First-principles data

Compound, Symmetry, lab value, Method, V/N [Å³/atom]
NbS₂Sn, "P6₃/mmc, No. 194", volume = 20.78 Å³/atom (diffraction), r²SCAN+rVV10, 20.9